Simulation summary

MgZn2-type CaLi₂
functional: PET-OMat-S (machine-learned potential)
GH: 3.86 GPa
Hill Young's modulus EH: 10.55 GPa
stiffness matrix element C11: 19.29 GPa
stiffness matrix element C12: 11.60 GPa
stiffness matrix element C13: 8.53 GPa
stiffness matrix element C33: 20.97 GPa

tantalum niobium oxide (TaNbO₅) [P2/m, monoclinic]
functional: MACE-MPA-0 (machine-learned potential)
formation enthalpy: -2.89 eV/atom

Pd₆Ge₂Si [P-62m, hexagonal]
functional: PBEsol
density of states within about 0.2 eV of the Fermi energy: 0.257 states/eV per atom

M-type lutetium tantalate
functional: PET-MAD-S 1.6 (machine-learned potential)
relative total energy (P-4m2 phase taken as zero): -172.3 meV per atom

chromium titanium nitride (CrTiN₂) [P6₃/mmc, hexagonal]
functional: PBE
calculated density: 5.736 g/cm³
average nearest-neighbour interatomic distance: 2.084 Å
unit cell dimension a: 2.873 Å
c-axis lattice parameter: 10.36 Å
⟨d⟩ from the Ti site to its 6 NNs: 2.147 Å

CuGaBTe₄ [I-4, tetragonal], -1% uniaxial strain along [001]
functional: AM05
density of states within about 0.2 eV of the Fermi energy: 0.388 states/eV per atom
total energy per atom referenced to zero strain: 0.411 meV per atom
σ_uniaxial (tensile > 0): -0.367 GPa

SiO₂ (silicon dioxide) [P3₂21, trigonal], at 9 GPa
functional: BKS (force field)
atomic volume: 10.9 Å^3/atom
experimental value: SiO2 (P3221) at ambient pressure: volume 12.56 Å³/atom (diffraction)

SrMnPbBi [I4/mmm]
functional: PBEsol
remark: not the ground state
formation enthalpy: -0.13 eV/atom

niobium rhenium telluride (NbReTe₄) [P-6m2, hexagonal]
functional: MS2
remark: doubtful: it includes the strain energy of another functional's geometry
formation enthalpy: -0.17 eV/atom

SnCSi₆ [P-42m, tetragonal]
functional: rev-vdW-DF2
formation enthalpy: 0.32 eV/atom

lanthanum yttrium lutetium oxide (LaY₂LuO₆) [Cm, monoclinic], -0.75% biaxial strain in the (100) plane
functional: PBE
distance from oxygen to the furthest atom in its first coordination sphere: 2.552 Å
strain perpendicular to the (100) plane: 0.824 %

YPd₃N₂I₂ [Cc, monoclinic], -3% biaxial strain in the (001) plane
functional: PBE
distance from yttrium to the furthest atom in its first coordination sphere: 2.311 Å
strain perpendicular to the (001) plane: 2.047 %

TiIn intermetallic [P4/mmm, tetragonal]
functional: LDA
remark: doubtful: it includes the strain energy of another functional's geometry
relative energy E_rel vs. the CuPt-type polymorph: -184.3 meV per atom

AlN (aluminum nitride) [P6₃/mmc, hexagonal], -0.75% uniaxial strain along [11-20]
functional: PBEsol
unit cell dimension a: 2.837 Å
c-axis lattice parameter: 4.859 Å
calculated density: 4.038 g/cm³
average nearest-neighbour interatomic distance: 2.032 Å
shortest N–X distance (X in the first shell): 2.032 Å
distance from nitrogen to the furthest atom in its first coordination sphere: 2.044 Å
experimental value: unstrained AlN (point group 6mm, P63mc): density 3.26 g/cm³

potassium lanthanum ruthenium oxide (KLaRu₂O₆) [P4/mmm, tetragonal], +1.2% uniaxial strain along [001]
functional: PBE
remark: doubtful
magnetic moment per atom: 0.18 μB per atom

InBN₂ [P-6m2, hexagonal]
functional: LDA
remark: without LO-TO splitting
highest phonon wavenumber at q = 0 (without LO–TO splitting): 940 cm-1